First-principles data

Task: estimate the DFT (PBEsol) result for tetragonal ScAu2 (space group I4/mmm).
Answer: volumetric mass density 13.63 g/cc, average distance from each atom to its closest neighbor 2.850 Å, a 3.508 Å, c-axis length 8.691 Å and average distance from the Au site to its 14 nearest neighbors 3.060 Å
Measurements on it find a = 3.508, c = 8.725 Å (MoSi2 type).

Q: What does PET-OMAD-S (machine-learned potential) give for trigonal Hf5NbN6 (space group P-3m1) (-1% biaxial strain in the (0001) plane)?
A: The E(ε) − E(0) is 2.928 meV atom⁻¹ and the average in-plane normal stress (+ tensile, − compressive) is -4.128 GPa.

Q: What does DFT (PBE) give for Mg5S4Se (space group R3m)?
A: The electron effective mass is 0.25 m_0.

Task: estimate the DFT (r2SCAN) result for TaReSi (space group Ima2) (+1% biaxial strain in the (100) plane).
Answer: a 6.902 Å, unit-cell parameter b 11.63 Å, c-axis length 6.741 Å, volumetric mass density 14.55 g/cc, average distance from each atom to its closest neighbor 2.531 Å and minimum distance from Re to its nearest neighbors 2.419 Å
When TaReSi (orthorhombic TiFeSi-type, Ima2) is measured, a = 7.002, b = 11.614, c = 6.605 Å (diffraction, on the paper's own axes).

Q: What does SevenNet-l3i5 (machine-learned potential) give for cubic Ti3AlN4 (space group Pm-3m)?
A: The K0 is 285 GPa.

Q: What does PET-OMat-S (machine-learned potential) give for MnCoPt4Al2 (space group R-3m) (at 5 GPa)?
A: The volume per atom is 14.1 Å^3/atom.

Task: estimate the DFT (PBE) result for monoclinic Cs5RbI6 (space group P2/m).
Answer: volume per atom 50.0 Å^3/atom

Q: What does rev-vdW-DF2 give for AlB3As4 (space group Pmm2)?
A: The volume per atom is 19.8 Å^3/atom.

Q: What does hybrid DFT (HSE06) give for a free-standing 2D crystal of TiS2?
A: The EA is 5.43 eV.

Task: estimate the DFT-LDA result for Cu7GeO8 (space group Cm) (remark: doubtful: it includes the strain energy of another functional's geometry).
Answer: E_form -0.72 eV atom⁻¹

Task: estimate the optB88-vdW result for wurtzite CdS.
Answer: lowest zone-center optical phonon frequency (negative if imaginary) 39.62 1/cm

Task: estimate the DFT (r2SCAN) result for trigonal NbWAl10 (space group P312) (+1% biaxial strain in the (0001) plane).
Answer: E(ε) − E(0) 2.641 meV atom⁻¹ and average in-plane normal stress (+ tensile, − compressive) 2.651 GPa

Q: What does DFT (PBE) give for W (space group Im-3m)?
A: The electronic density of states near the Fermi level (within about 0.2 eV) is 0.459 states/eV per atom, the mean magnitude of the group velocity on the Fermi surface is 8.077 10⁵ m/s, the VRH shear modulus G is 152.1 GPa, the Hill-averaged Young's modulus is 391.3 GPa, the C11 is 523.8 GPa and the C12 is 196.8 GPa.
When it is measured, the shear modulus is 157 GPa (polycrystal, 298 K, typical value, isotropic), the Young's modulus is 411 GPa (bcc), the C11 is 515 GPa (single crystal) and the C12 is 198 GPa (bcc, single crystal, 298 K).

Q: What does DFT (PBEsol) give for hexagonal LaPd2Al3 (space group P6/mmm)?
A: The volumetric mass density is 6.577 g/cc, the average distance from each atom to its closest neighbor is 2.721 Å, the a is 5.469 Å, the c-axis length is 4.217 Å and the average distance from the Al site to its 8 nearest neighbors is 2.684 Å.
Experimentally, it has a = 5.508, c = 4.227 Å (diffraction).

Task: estimate the DFT (PBEsol) result for alpha-AlPO4 (on the lattice of GaPO4).
Answer: lowest zone-center optical phonon frequency (negative if imaginary) 46.23 1/cm, mean high-frequency relative permittivity 2.435, long-wavelength refractive index n∞ averaged over polarisation directions 1.560 and birefringence (ne − no) 0.014
As measured, unstrained AlPO4 (P3221) has an electronic permittivity of 2.32 (in the basal plane, optical value quoted from Weber's handbook). As measured, unstrained AlPO4 (berlinite, hexagonal, P3121) has a refractive index of 1.529 (at 589 nm).

Task: estimate the DFT (PBE) result for Ta3NbC2N2 (space group P3m1) (+1% uniaxial strain along [0001]).
Answer: a 3.254 Å, c-axis length 11.93 Å, volumetric mass density 10.44 g/cc, average distance from each atom to its closest neighbor 2.052 Å, minimum distance from Ta to its nearest neighbors 2.040 Å and maximum first-shell bond length around tantalum 2.111 Å

Q: What does DFT (PBE) give for orthorhombic Al7PAs6 (space group Imm2) (-1% biaxial strain in the (001) plane)?
A: The a is 3.995 Å, the unit-cell parameter b is 27.95 Å, the c-axis length is 5.752 Å, the volumetric mass density is 3.462 g/cc, the average distance from each atom to its closest neighbor is 2.448 Å and the minimum distance from As to its nearest neighbors is 2.466 Å.

Q: What does DFT (PBE) give for trigonal In3SbPAs (space group P3m1) (remark: doubtful)?
A: The C44 is 21.09 GPa, the Hill-averaged Poisson ratio is 0.302, the hardness (Vickers, empirical estimate) is 3.160 GPa, the isotropic aggregate VP is 3.785 km/s, the vt (polycrystal) is 2.016 km/s and the Debye characteristic temperature from elastic data is 214.0 K.

Q: What does DFT (PBEsol) give for orthorhombic Hf2SnGeO8 (space group Immm) (at 2.5 GPa)?
A: The volume per atom is 11.5 Å^3/atom.

Task: estimate the DFT (PBE) result for hexagonal La4P2Se3 (space group P-6m2).
Answer: volumetric mass density 4.984 g/cc, average distance from each atom to its closest neighbor 2.961 Å, a 8.925 Å, c-axis length 4.127 Å and average distance from the Se site to its 4 nearest neighbors 2.884 Å

Q: What does DFT-LDA give for orthorhombic In4GaP4As (space group Imm2)?
A: The lowest zone-center optical phonon frequency (negative if imaginary) is 46.40 1/cm.

Task: estimate the SevenNet-0 (machine-learned potential) result for rhombohedral NaOH (space group R3m).
Answer: E_form -1.32 eV atom⁻¹
Measurements on NaOH (Cmcm) find a formation enthalpy of -425.8 kJ/mol (298 K).

Q: What does SevenNet-0 (machine-learned potential) give for monoclinic LaCu2InO4 (space group C2/m) (-1% biaxial strain in the (001) plane) (remark: without LO-TO splitting)?
A: The highest Γ-point phonon frequency is 660 1/cm.

Q: What does DFT-LDA give for tetragonal ZnSnO2 (space group P4mm) (at 2 GPa)?
A: The harmonic mean of the directional hole effective masses is 0.694 m_0.

Q: What does DFT (PBEsol) give for HfRuSi (space group F-43m) (on the lattice of HfCoSi)?
A: The electronic density of states near the Fermi level (within about 0.2 eV) is 1.189 states/eV per atom and the mean magnitude of the group velocity on the Fermi surface is 3.229 10⁵ m/s.

Task: estimate the DFT (PBEsol) result for trigonal YLuAl2O6 (space group P-3m1) (+2% biaxial strain in the (10-10) plane).
Answer: calculated band-gap energy 3.38 eV

Q: What does HSE06@PBE give for orthorhombic Ta3N5 (space group Imm2) (-3% biaxial strain in the (001) plane)?
A: The calculated band-gap energy is 2.22 eV.

Q: What does DFT (r2SCAN) give for orthorhombic Ti2V2Si3Pd (space group Pmmm)?
A: The volume per atom is 13.7 Å^3/atom.

Q: What does DFT (PBE) give for cubic BaCdFeH6 (space group F-43m) (remark: doubtful)?
A: The electron effective mass is 1.40 m_0.

Task: estimate the DFT (PBEsol) result for orthorhombic Co4Pt2TiNiAl8 (space group Imm2) (+3% biaxial strain in the (001) plane).
Answer: electronic density of states near the Fermi level (within about 0.4 eV) 0.553 states/eV per atom

Task: estimate the PET-OMat-S (machine-learned potential) result for SrPd2BiP (space group I4mm).
Answer: volume per atom 22.3 Å^3/atom

Q: What does DFT (PBEsol) give for AlN (+1.6% uniaxial strain along [11-20])?
A: The lowest zone-center optical phonon frequency (negative if imaginary) is 235.2 1/cm and the mean high-frequency relative permittivity is 4.580.
As measured, unstrained AlN (P63mc) has an electronic permittivity of 4.6.